Simulation summary

DFT-HSE06 predicts that Li4WO5 (I4) has a theoretical smallest valence-to-conduction band separation at the same k-point of 5.03 eV and a ρ_calc of 5.43 g/cm^3. When Li4WO5 (P-1) is measured, the band gap is 4.12 eV (powder, UV-Vis diffuse reflectance).

DFT-HSE06 predicts that Al2O4 (C2/m, no. 12) has a theoretical energy gap of 6.00 eV.

DFT-PBEsol gives Al2AsHTe (P3m1) a formation energy of -0.26 eV atom⁻¹.

r2SCAN+rVV10 gives TaKO3 (Pm-3m, no. 221) a ρ_calc of 7.05 g/cm^3, an E_compound − E_competing phases of -104 meV atom⁻¹ and a cohesion energy of 6.55 eV atom⁻¹. Experimentally, it has a density of 7.012 g/cm³ (cubic perovskite).

r2SCAN+rVV10 predicts that PdTeBr2 (P-1, no. 2) has an effective hole mass m_h* along the direction of largest mass of 4.00 mₑ, a VB1–VB2 splitting at the VBM of 0.22 eV, a minimum CB to CB+1 separation ΔE_min around the CBM of 0.02 eV, a minimum splitting between the top two valence bands near the VBM of 0.08 eV and an avg. intralayer electron eff. mass of 0.60 mₑ.

r2SCAN, from the optical spectrum gives Sn7Sc2 (Immm, no. 71) a plasma frequency of the Drude term of 5.04 eV.

r2SCAN+rVV10 predicts that tetragonal BaNi2As2 (I4/mmm) has a width of the photon-energy interval showing hyperbolic behaviour of 0.00 eV, a chroma of 7, a CIELAB lightness of 66, a redness (a*) of 3, a yellowness (b*) of 7 and a plasma energy (minimum over polarisation directions) of 2.86 eV.

DFT-r2SCAN predicts that HfSi (Cmcm, no. 63) has a ρ_calc of 10.16 g/cm^3 and an electronic density of states at the Fermi level N(E_F) of 0.22 per eV per atom. When HfSi (FeB type, Pnma) is measured, the density is 10.27 g/cm³.

DFT-r2SCAN predicts that Al2IrRh (P4/mmm, no. 123) has a mean atomic volume of 13.3 Å³/atom.

DFT-r2SCAN gives IrYbH3 (Pm-3m, no. 221) a ρ_calc of 12.55 g/cm^3, an E_compound − E_competing phases of 80 meV atom⁻¹, a cohesion energy of 3.80 eV atom⁻¹ and an electronic density of states at the Fermi level N(E_F) of 0.54 per eV per atom.

DFT-r2SCAN predicts that TiZrGe2 (Cmcm, no. 63) has a net magnetic moment μ of 0.04 Bohr magnetons per atom.

a switching path (energies and Berry phases in r2SCAN) predicts that Ag2TmSbS4 (P2, no. 3) has an intrinsic coercive field of 13.2 MV/cm.